Computed values

InAlN2 (space group P3m1), +1.6% biaxial strain in the (0001) plane by DFT-PBE => calculated smallest direct gap 0.923 eV [observed: Al0.5In0.5N (alloy, wurtzite, P63mc): optical gap 2.56 eV (film, sputtered on sapphire, degenerate n-type 10^20-10^21 cm-3, Burstein-Moss shifted)]
2H-AlN, biaxially strained by +1% in the (10-10) plane by HSE06+D3(BJ) => calculated smallest direct gap 5.449 eV [observed: unstrained AlN (adamantine, P63mc): band gap 6.2 eV (300 K)]
naquite (FeSi), at a pressure of 3 GPa by DFT-PBEsol (remark: doubtful: the gap is so narrow that the bands may be crossed or inverted) => calculated smallest direct gap 0.153 eV [observed: FeSi (P213) at ambient pressure: smallest direct gap 0.08 eV (single crystal, 4.2 K, infrared reflectivity and THz spectroscopy)]
Au2S (space group Pn-3m) by DFT-PBE => calculated smallest direct gap 2.011 eV